BaSr2AlP3 (space group Cmce) by r2SCAN+rVV10 -> bulk modulus 49 GPa
SrBi2SnS5 (space group P3m1) by r²SCAN -> bulk modulus 28 GPa
CdAsP (space group P4122) by r²SCAN -> bulk modulus 48 GPa
NaAgGaAlO4 (space group P3m1) by r2SCAN+rVV10 -> bulk modulus 157 GPa
La4AsS3 (space group I4/mmm) by r²SCAN -> bulk modulus 80 GPa
SrPbCu4O4 (space group P-1) by r2SCAN+U -> bulk modulus 57 GPa
CsInSb4 (space group C2) by r2SCAN+rVV10 -> bulk modulus 16 GPa
TiAuGa (space group F-43m) by r²SCAN -> bulk modulus 132 GPa
Ba4HfBi4 (space group P-43n) by r2SCAN+rVV10 -> bulk modulus 31 GPa
NiHg (space group Pm-3m) by r²SCAN -> bulk modulus 142 GPa
beta-PtO2 (space group Pnnm) by r²SCAN -> bulk modulus 237 GPa [expt.: PtO2 (Pa-3): bulk modulus = 314 GPa]
NaBiW2O8 (space group I-4) by r²SCAN -> bulk modulus 80 GPa